Simulation summary

compound, space group, case, method, cell volume per atom [A^3/atom], lab value
Cu4Co, #12, -, DFT-PBEsol, 11.1, -
Zn2HgTe3, #44, -, DFT (r2SCAN), 30.7, -
wurtzite CdO, -, (10-10)-plane biaxial strain: +3%, DFT (r2SCAN), 16.5, unstrained CdO (Fm-3m): volume = 12.95 Å³/atom (diffraction)
SiTeS4, #10, -, r2SCAN+D3(BJ), 21.5, -
Ti2Hf2CN3, #47, -, AM05, 10.6, -
GaZn2LiO4, #121, -, SevenNet-l3i5 (machine-learned potential), 11.8, -
AlIn4P5, #160, -, DFT-PBEsol, 24.3, -
In4P2BiSb, #156, -, PET-OMat-S (machine-learned potential), 32.2, -
CuHg2InSe4, I-4, +0.5% biaxial strain in the (001) plane, HISS, 26.6, -
Pb2Ru, #140, -, DFT (r2SCAN), 21.8, -
Al2PAs, R3m, +1.5% biaxial strain in the (0001) plane, PET-OMat-S+D3(BJ) (machine-learned potential), 21.9, -
AlCaLa2, #123, -, DFT (r2SCAN), 34.9, -
InMo3, #223, -, DFT-PBEsol, 16.2, -
Au3Rb2KCs3I3, #8, -, DFT-PBEsol, 46.5, -
CsCd4Bi3, P4/mmm, -, DFT (r2SCAN), 34.4, -
MoBa3O6, #12, (001)-plane biaxial strain: +1.5%, hybrid DFT (HSE06), 16.9, -